Calculations on rock-salt ScP (Fm-3m) with DFT (PBEsol) yield an average volume per atom of 18.1 Å^3/atom. In experiments on it, the volume is 18.74 Å³/atom (diffraction).
With GFN1-xTB (tight binding), we obtain for monoclinic HfTi3O8 (#12) (+4.5% biaxial strain in the (100) plane) an average volume per atom of 10.2 Å^3/atom.
With PBE+U, we obtain for hexagonal Be3Gd2Zn3Sb3 (#189) an average volume per atom of 19.9 Å^3/atom.
With MACE-MPA-0+D3(BJ) (machine-learned potential), we obtain for tetragonal HfZr2O6 (#139) an average volume per atom of 11.1 Å^3/atom.
With MACE-MPA-0 (machine-learned potential), we obtain for HfOs2 Laves phase (+0.75% uniaxial strain along [11-20]) an average volume per atom of 16.8 Å^3/atom.
With DFT (PBE), we obtain for monoclinic InGa3Sb4 (#6) an average volume per atom of 31.6 Å^3/atom.
With MACE-MPA-0 (machine-learned potential), we obtain for YSc3InN5 (I4mm) an average volume per atom of 12.6 Å^3/atom.
Calculations on hexagonal titanium monoselenide (#194) with DFT-LDA yield an average volume per atom of 16.2 Å^3/atom. In experiments on it, the volume is 17.06 Å³/atom (diffraction).
Calculations on CaWO4 (I41/a) (-2% biaxial strain in the (001) plane) with MACE-MPA-0 (machine-learned potential) yield an average volume per atom of 13.4 Å^3/atom. In the lab, unstrained CaWO4 (I41/a) shows a volume of 13.03 Å³/atom (diffraction).
Calculations on LiZnH2 (P4/mmm) with DFT (PBEsol) yield an average volume per atom of 9.0 Å^3/atom.
With non-SCC DFTB (tight binding), we obtain for orthorhombic silica (#20) an average volume per atom of 13.9 Å^3/atom. Measurements on it find a volume of 15.08 Å³/atom (diffraction).
With DFT (r2SCAN), we obtain for orthorhombic Ag6InSn (#25) an average volume per atom of 19.2 Å^3/atom.
With PET-OMAD-S (machine-learned potential), we obtain for monoclinic Ge2Sc2S2Te3 (#8) an average volume per atom of 25.0 Å^3/atom.
Calculations on RuSTe (Cm) with DFT (PBEsol) yield an average volume per atom of 19.7 Å^3/atom.
With PET-OMAD-S (machine-learned potential), we obtain for monoclinic W2TiRuO8 (#6) (+1% biaxial strain in the (001) plane) an average volume per atom of 10.9 Å^3/atom.
Calculations on trigonal MgGe2ZrO5 (#156) (-0.75% biaxial strain in the (0001) plane) with rVV10 yield an average volume per atom of 15.3 Å^3/atom.
Calculations on B2 MgAg (#221) (-1.5% biaxial strain in the (001) plane) with PET-OMAD-S (machine-learned potential) yield an average volume per atom of 17.5 Å^3/atom. When unstrained MgAg (Pm-3m) is measured, the volume is 17.64 Å³/atom (diffraction).
Calculations on L10 PtNi (at 16 GPa) with WC yield an average volume per atom of 12.2 Å^3/atom.
Calculations on tetragonal ThOs2Si2 (#139) with DFT (r2SCAN) yield an average volume per atom of 17.4 Å^3/atom.
With DFT (PBEsol), we obtain for trigonal Nb2Ti3W3N8 (#156) (+2% biaxial strain in the (0001) plane) an average volume per atom of 10.3 Å^3/atom.
With DFT (PBEsol), we obtain for MnFeNi6 (P4/mmm) (-1.2% biaxial strain in the (001) plane) an average volume per atom of 10.6 Å^3/atom.
Calculations on trigonal Sn3STe2 (#164) (-1% uniaxial strain along [0001]) with DFT (PBEsol) yield an average volume per atom of 28.3 Å^3/atom.
With DFT (PBE), we obtain for NiSnC (F-43m) an average volume per atom of 14.5 Å^3/atom.
With r2SCAN+D3(BJ), we obtain for orthorhombic TiTa (#65) an average volume per atom of 17.2 Å^3/atom.